DFT results

At the PBEsol level, TiHf2O6 (P-3m1) (at 5 GPa) shows a relative change in volume ΔV/V0 of -1.819 %.
According to LDA, Lu2RbCsSe4 (P1) (remark: doubtful) has an electron effective mass of 0.46 m_e.
At the revTPSS level, VO2 (Pmc2_1) (+4.5% (001) biaxial strain, out-of-plane dimension fixed) (remark: not the ground state) shows a magnetization M of 0.00 μB per atom.
According to r2SCAN, Cs2O (Pnma) has a volume per atom of 31.0 Å³/atom. Experimentally, Cs2O (R-3m) has a volume of 33.10 Å³/atom (diffraction).
According to LAK, Pt5Pd (P-6m2) (remark: doubtful: it includes the strain energy of another functional's geometry) has a formation energy per atom of 0.04 eV/atom.
According to PBE, a two-dimensional structure of WNbSe4 (cell parameters taken from NbWS4) has a DOS within ~0.2 eV of EF of 0.645 states/eV per atom.
At the PBEsol level, monoclinic NbAlO4 (under uniaxial strain of +0.5% in the [001] direction) shows a unit cell dimension a of 12.15 Å, a lattice parameter b of 3.766 Å, a unit cell dimension c of 6.507 Å, a mass per unit volume of 4.313 g cm⁻³, a mean nearest-neighbour distance of 1.864 Å and a minimum first-shell coordination distance d_min of O of 1.796 Å. Experimentally, NbAlO4 (C2/m) has a = 12.156, b = 3.735, c = 6.489 Å (X-ray powder diffraction, on the paper's own axes).
At the r2SCAN level, Ta2HfO6 (P-3m1) (cell parameters taken from HfZr2O6) shows a DOS within ~0.2 eV of EF of 0.469 states/eV per atom.
According to rev-vdW-DF2, TiMnSe2Br2 (Pmm2) has a formation energy per atom of -0.98 eV/atom.
According to PET-OMAD-S (machine-learned potential), Sn4S5SeTe2 (Cm) (remark: without LO-TO splitting) has a maximum zone-center phonon frequency (no LO-TO splitting) of 294 cm⁻¹.
According to PBE, Mo3ZrN4 (P2/m) has a volume per atom of 10.6 Å³/atom.
At the SevenNet-0 (machine-learned potential) level, YSc2In2N5 (Immm) shows a formation energy per atom of -1.04 eV/atom.
According to r2SCAN, HfY2GeO7 (Cm) (at 2.5 GPa) has a theoretical band gap of 2.90 eV.
According to BLYP, Al4NiPt2Co (Amm2) has a DOS within ~0.2 eV of EF of 0.440 states/eV per atom.
According to HSE06@PBE, cubic AlLaO3 (Pm-3m) (under uniaxial strain of +1.6% in the [111] direction) has a theoretical band gap of 5.11 eV. Measurements on unstrained AlLaO3 (amorphous) find a band gap of 5.6 eV.
At the RPBE level, TiS2 (Fm-3m) (cell parameters taken from ZrS2) (remark: doubtful) shows a DOS within ~0.2 eV of EF of 0.915 states/eV per atom.
At the RPBE level, a two-dimensional structure of ordered W0.5Mo0.5Te2 (under an in-plane biaxial strain of -0.8%) shows a conduction band minimum below the vacuum level of 3.60 eV.
At the rev-vdW-DF2 level, ordered MoS0.25Se1.75 (Pm) (biaxially strained by -1.5% in the (001) plane) shows a hole conductivity effective mass (directional harmonic mean) of 1.124 m_e, a strain-induced change in total energy of 6.658 meV atom⁻¹ and a mean in-plane stress σ∥ (positive = tensile) of -3.469 GPa.
At the r²SCAN+D3(BJ) level, ThGeO4 (I4_1/a) (biaxially strained by +1.5% in the (001) plane) (remark: without LO-TO splitting) shows a maximum zone-center phonon frequency (no LO-TO splitting) of 764 cm⁻¹.
According to rev-vdW-DF2, MgSnO2 (P4mm) has a formation energy per atom of -1.93 eV/atom.
According to PBEsol, cubic WC (biaxially strained by -1% in the (110) plane) has a mass per unit volume of 16.03 g cm⁻³, a mean nearest-neighbour distance of 2.151 Å, a minimum first-shell coordination distance d_min of W of 2.151 Å, a longest center-to-vertex distance in the W coordination polyhedron of 2.172 Å and an εzz (z normal to the (110) plane) of 0.896 %. Experiment gives unstrained WC (P-6m2) a density of 15.7 g/cm³ (pore-free).
According to WC, K2BaGeO4 (I-4) has an electron effective mass of 0.44 m_e.
According to PBE, VBi2SbO8 (I-4) (cell parameters taken from Bi2VAsO8) (remark: doubtful) has an electron effective mass of 2.40 m_e.
At the LDA level, NiAgCu2 (P2/m) shows a DOS within ~0.2 eV of EF of 0.541 states/eV per atom and an average Fermi velocity of 4.819 10⁵ m/s.